Calculated properties

PW91 gives NiAs-type MoN (space group P6_3/mmc, no. 194) (sheared by +6.75% between the [1-100] and [11-20] axes) a calculated band gap of 0.0 eV. Experiment gives unstrained MoN (P63mc) a band gap of 0 eV (a metal, no gap). GW (G0W0@PBE) predicts that rutile GeO2 (+3% biaxial strain in (001), no Poisson relaxation) has a calculated band gap of 2.4 eV. Measurements on unstrained GeO2 (rutile, P42/mnm) find a band gap of 4.68 eV. DFT (PBE) gives orthorhombic RbAuSe (space group Cmcm, no. 63) (sheared by +3% between the [001] and [010] axes) a calculated band gap of 1.7 eV. HSE03 gives monoclinic ordered CuCl0.25I0.75 (space group Cm, no. 8) (under an applied pressure of 0.5 GPa) a calculated band gap of 2.1 eV. DFT (PBEsol) predicts that tetragonal ordered BaHg0.5Cd0.5O2 (space group P4/mmm, no. 123) has a calculated band gap of 0.0 eV. DFT (PBEsol) predicts that orthorhombic Si4CGe3 (space group Amm2, no. 38) (uniaxially strained by -0.5% along [010]) has a calculated band gap of 0.0 eV. DFT-LDA predicts that an ultrathin sheet of ordered GaSe0.5S0.5 has a calculated band gap of 2.3 eV. DFT (PBEsol) predicts that 2H-GaP (+1% biaxial strain parallel to (0001)) has a calculated band gap of 1.0 eV. Measurements on GaP (wurtzite, P63mc) find a band gap of 2.13 eV (nanostructure, 4 K). HSE06 hybrid DFT predicts that monoclinic YGa2AlO6 (space group Cm, no. 8) (cell parameters taken from InGa2AlO6) has a calculated band gap of 5.0 eV. PBEsol+U predicts that trigonal ordered Cd0.5Zn0.5O (space group P3m1, no. 156) (+0.75% biaxial strain parallel to (10-10)) (remark: doubtful: so small a gap may close between the k-points) has a calculated band gap of 0.1 eV. DFT (PBEsol) gives Sc6HgAlC2 (space group P4/mmm) (-2.25% biaxial strain in the (001) plane, other dimensions held) a calculated band gap of 0.0 eV. r2SCAN meta-GGA predicts that tetragonal SrPbHf2O6 (space group I-42m, no. 121) has a calculated band gap of 4.0 eV. r2SCAN meta-GGA predicts that rhombohedral Li8IrO6 (space group R-3, no. 148) (under an applied pressure of 2.5 GPa) has a calculated band gap of 0.0 eV. DFT (PBEsol) predicts that trigonal AgPd6AuSn4 (space group P-3m1, no. 164) has a calculated band gap of 0.0 eV. PBEsol0 predicts that monoclinic ordered Sn0.25Ge0.75S0.5Se0.5 (space group Pm, no. 6) (uniaxially strained by -1.2% along [010]) has a calculated band gap of 1.9 eV. DFT (PBEsol) gives monoclinic LuScSi2O7 (space group C2, no. 5) (under an applied pressure of 8 GPa) a calculated band gap of 4.9 eV. RPBE gives WAl2 (space group Fm-3m) (on the lattice of TaAl2) a calculated band gap of 0.0 eV. GW (G0W0@PBE) gives CaMgAsI (space group Pmm2) (+2% biaxial strain in the (001) plane) a calculated band gap of 2.0 eV. DFT (PBE) predicts that trigonal Ta2V2CN3 (space group P3m1, no. 156) (cell parameters taken from Ta2Nb2CN3) has a calculated band gap of 0.0 eV. DFT (PBEsol) predicts that Sc2InGaO6 (space group R3) (+3% shear strain between [0001] and [11-20]) has a calculated band gap of 3.7 eV. DFT (PBEsol) gives tetragonal Ta2Al3 (space group P4/m, no. 83) a calculated band gap of 0.0 eV. DFT (PBEsol) predicts that cubic ordered Sc0.25Al0.75N (space group P-43m, no. 215) has a calculated band gap of 3.1 eV. DFT (PBEsol) predicts that ScInGa2N4 (space group Pm) (+4.5% uniaxial strain along [100], other dimensions held) has a calculated band gap of 1.1 eV. DFT (PBEsol) gives a sheet of Zr2VWSe8 (on the lattice of Zr2VWS8) a calculated band gap of 0.0 eV. HSE06@PBE gives orthorhombic ordered Mg0.5Zn0.5O (space group Pmma, no. 51) (-1% biaxial strain parallel to (100)) a calculated band gap of 3.4 eV. As measured, Mg0.5Zn0.5O (alloy, P63mc) has a band gap of 4.5 eV (film). DFT (PBE) gives MgZnSi2O6 (space group Cm) a calculated band gap of 1.9 eV. HSE06 hybrid DFT gives hexagonal CdS (space group P6_3mc, no. 186) (cell parameters taken from CdSe) a calculated band gap of 1.9 eV. When unstrained CdS (hexagonal, P63mc) is measured, the band gap is 2.42 eV. PBE+D3(BJ) predicts that monoclinic ordered Zr0.5Ti0.5SnTe4 (space group P2/m, no. 10) (+0.8% biaxial strain parallel to (100)) has a calculated band gap of 0.0 eV. LDA (VWN) gives cubic ordered Ba0.5Ca0.5TiO3 (space group Fm-3m, no. 225) (+3% biaxial strain parallel to (110)) a calculated band gap of 1.5 eV. DFT (PBEsol) gives orthorhombic HgZnPI (space group Pmm2, no. 25) (-2% biaxial strain parallel to (001)) a calculated band gap of 1.1 eV. PBE0@PBE gives monoclinic KAu3S2 (space group C2/m, no. 12) (under uniaxial strain of +2.25% in the [001] direction, other dimensions fixed) a calculated band gap of 2.8 eV. AM05 predicts that tetragonal ordered Sr0.5Ba0.5TiO3 (space group P4/mmm, no. 123) has a calculated band gap of 1.8 eV. Experimentally, Sr0.5Ba0.5TiO3 (alloy, Pm-3m) has an optical gap of 3.05 eV (film, spin-coated at 5500 rpm on Si(100), annealed 850 C, reflectance Tauc plot).